First-principles data

Compound	Symmetry	System	Method	Remark	Volume [Å³ per atom]	experiment
L12 PdCu3	Pm-3m, no. 221	-	LDA	-	11.7	volume = 12.56 Å³/atom (diffraction)
Nb4MoSi3C8	P3m1	-	PBEsol	-	12.4	-
CoPt12Rh3	P4/mmm	-	PBEsol	-	14.5	-
Cu3In2Sb	P4/mmm, no. 123	-	PBEsol	-	17.3	-
V6MnCo	Amm2, no. 38	-	r2SCAN	-	12.2	-
CaReF6	R-3	-1.6% uniaxial strain along [0001]	SevenNet-0 (machine-learned potential)	doubtful	19.2	-
Ti2SnN	P6_3/mmc, no. 194	-2% biaxial strain parallel to (0001)	PBEsol	-	13.9	-
TbPtAs	F-43m	-	PBEsol	-	21.3	-
Ba2TlO3F	P4/nmm, no. 129	-	r2SCAN	-	18.4	-
Mg2SnSiN4	I-42m, no. 121	-	PBEsol	-	12.1	-
Cd2OTe	I-42d, no. 122	-0.75% biaxial strain parallel to (100)	PBEsol	-	23.4	-
PbCdSe2	Amm2, no. 38	-	rev-vdW-DF2	-	26.6	-
RbZn2Br5	C2	-	HSE06	-	35.4	-
Fe5CoNi	R3m	+4.5% biaxial strain in the (10-10) plane	MACE-MPA-0 (machine-learned potential)	doubtful: the cells may differ in a second way, such as a distortion that only some of them made, so their differences needn't come from the stated change	11.6	-
BaOsPtO6	P-31c, no. 163	-	PBEsol	-	15.1	-
Hf5MnRh4	P4/mmm, no. 123	-	HSE06	-	16.9	-
ZnHg2SSe2	Cmc2_1, no. 36	-	PET-MAD-S 1.6 (machine-learned potential)	-	25.9	-
Gd2AgZn	P4/mmm, no. 123	+1% biaxial strain parallel to (001)	HSE06	-	24.6	-
Cu3Mg	Pm-3m, no. 221	-	HSE03	-	13.5	-
TaRhAuZn	I-4m2, no. 119	-	r2SCAN	-	15.4	-
Ce2SeH4	R-3m	-	MACE-MPA-0 (machine-learned potential)	-	14.1	-
Ag7Ga3	C2/m	-	PBEsol	-	16.4	-
Y7Ni2TeSe	Imm2, no. 44	-	PBEsol	-	24.5	-
RuMo4Ni	P3m1, no. 156	pressure: 5 GPa	CHGNet 0.3.0 (machine-learned potential)	-	14.6	-